First-principles data

According to GGA-PBEsol, PZT 50/50 (Pb2ZrTiO6) in Imm2 (sheared by +1.5% between the [001] and [010] axes) has a reciprocal of the direction-averaged inverse hole effective mass of 0.540 m₀, an energy difference ΔE with respect to the unstrained lattice of -0.084 meV per atom and a shearing stress of 0.416 GPa.

At the GGA-PBEsol level, HfGe2SiO8 in Pmmm ([001] axis strained by +1.5%, remaining dimensions unchanged) shows a calculated lowest direct band-gap energy E_dir of 1.491 eV.

At the r²SCAN level, In2NbSbO8 in Cm (remark: doubtful) shows a reciprocal of the direction-averaged inverse hole effective mass of 6.181 m₀.

At the GGA-PBE level, Nb2W2Mo in C2/m shows a near-Fermi-level density of states (DOS, window half-width ≈ 0.2 eV) of 0.506 states/eV per atom.

According to LAK, Nb3CrC2N2 in Cm has a near-Fermi-level density of states (DOS, window half-width ≈ 0.2 eV) of 0.324 states/eV per atom.

At the GGA-PBE level, 2H-silver indium oxide in P6_3/mmc (under biaxial strain of -3% in the (0001) plane) shows a lattice parameter a of 3.239 Å, a lattice parameter c of 12.93 Å, a mass per unit volume of 7.198 g cm⁻³, an average distance from each atom to its closest neighbor of 2.122 Å, a shortest O nearest-neighbour distance of 2.101 Å and a distance from O to its farthest first-shell neighbor of 2.186 Å.

According to DFT-LDA, InGaAsSb in R3m (remark: doubtful) has a C44 of 26.66 GPa, a Poisson's ratio (Hill) of 0.278, a Vickers hardness H_V from an empirical formula of 4.525 GPa, a speed of sound (longitudinal, polycrystalline) of 4.131 km/s, a transverse sound velocity v_t of the polycrystalline aggregate of 2.291 km/s and a Θ_D (elastic) of 251.0 K.

According to GGA-PBE, CdHgBe3Se5 in Imm2 has an average volume per atom of 21.8 Å³ per atom.

According to PET-OMAD-S (machine-learned potential), Sc4InAlN6 in Cm has a lowest optical phonon frequency at Γ (imaginary shown as negative) of 133.7 cm-1.

At the GGA-PBEsol level, YAlO3 in Pnma shows a static dielectric constant of 17.1. Measurements on it find a static permittivity of 16 (298 K).

At the GGA-PBE level, α-germanium telluride in R3m (under biaxial strain of -0.5% in the (11-20) plane) (remark: without LO-TO splitting) shows a highest phonon wavenumber at q = 0 (without LO–TO splitting) of 143 cm-1. In experiments on unstrained GeTe (R3m), the highest zone-centre phonon is 123 cm⁻¹ (Raman).

At the DFT-LDA level, Fe6AgSn4 in R-3m shows a near-Fermi-level density of states (DOS, window half-width ≈ 0.4 eV) of 0.798 states/eV per atom, a spin polarization near the Fermi level of -36.85 % and a maximum site-projected spin moment of 2.003 μ_B.